We ran PBEsol+DMFT on La₆Co₂Pd (P3̄1m) (ordered, space group P3̄1m, 67% unlike pairs) and found that its calculated band-gap energy is 0.00 eV.
We ran HSE on In2Al5As6Sb (R3m) (+0.75% uniaxial strain along [1-100]) and found that its calculated band-gap energy is 0.34 eV.
When InSc₃N₄ (R3m) is calculated with r2SCAN+rVV10, the calculated band-gap energy is 2.13 eV.
When VZn₅Ag₂ (I4/mmm) is calculated with HSE, the calculated band-gap energy is 0.00 eV.
We ran GW (G₀W₀@r2SCAN) on B₂SbAs (Cm) and found that its calculated band-gap energy is 1.30 eV.
We ran r²SCAN on Rb₂SiH₆ (Fm3̄m) (ε_biax = -3% in the (111) plane) and found that its calculated band-gap energy is 2.64 eV.
When C₆H₆N₂O₂Te (P1̄) is calculated with HSE06+D3(BJ), the calculated band-gap energy is 3.06 eV.
We ran HISS+SOC on SiH3F2NOS (P-1) (at 0.5 GPa) and found that its calculated band-gap energy is 7.97 eV.
When C6H5N3OSe (P21) (at 6 GPa) is calculated with HSE06+D3(BJ), the calculated band-gap energy is 2.86 eV.
When Ge₄SeTe₃ (Cm) is calculated with r²SCAN, the calculated band-gap energy is 0.62 eV.
When TaNbMo2 (Pmmm) (-1% biaxial strain in the (010) plane) is calculated with HSE, the calculated band-gap energy is 0.00 eV.
We ran HSE on rock-salt cadmium monoxide (biaxially strained by +2% in the (110) plane, cell otherwise fixed) (remark: doubtful) and found that its calculated band-gap energy is 0.76 eV. In the lab, unstrained CdO (Fm-3m) shows an optical gap of 2.3 eV (direct).
When SrCaS₄ (P4/nbm) is calculated with evGW0@PBEsol, the calculated band-gap energy is 2.82 eV.
We ran LDA on cubic antiperovskite Ca₃SiO and found that its calculated band-gap energy is 0.00 eV. In the lab, Ca3SiO (Pnma) shows a band gap of 0.87 eV (powder, diffuse reflectance).
We ran evGW0@r2SCAN on CrAl (Fd3̄m) (ε_biax = +1.5% in the (110) plane) and found that its calculated band-gap energy is 0.92 eV.
We ran HSE on YTiAu₆ (Pmm2) and found that its calculated band-gap energy is 0.00 eV.
When gallium sesquiselenide (P6₁) is calculated with GW (G₀W₀@r2SCAN), the calculated band-gap energy is 2.28 eV. Measurements on Ga2Se3 (β, Cc) find a band gap of 2.04 eV (77 K, indirect, electroabsorption).
We ran AM05+U+SOC on NpCl3 (P63/m) (+1% uniaxial strain along [0001]) and found that its calculated band-gap energy is 3.05 eV.
We ran rVV10 on C₄F₁₂O₅Sb₂ (C2/c) (under 3 GPa pressure) and found that its calculated band-gap energy is 3.58 eV.
When Ag3Cd2PO6 (C2/m) is calculated with HSE, the calculated band-gap energy is 1.63 eV.
We ran HSEsol on HfMgTi₂As₂ (I4mm) and found that its calculated band-gap energy is 0.00 eV.
We ran HSE12s on Ba₂Mo₂NO₅ (P4/mmm) and found that its calculated band-gap energy is 0.00 eV.
When RbLiCuAs (P21/m) (+3% biaxial strain in the (001) plane) is calculated with DSH, the calculated band-gap energy is 1.57 eV.
When copper(I) dicyanamide (Cmcm) (-2% [001] uniaxial strain) is calculated with r2SCAN+D3(BJ), the calculated band-gap energy is 2.38 eV.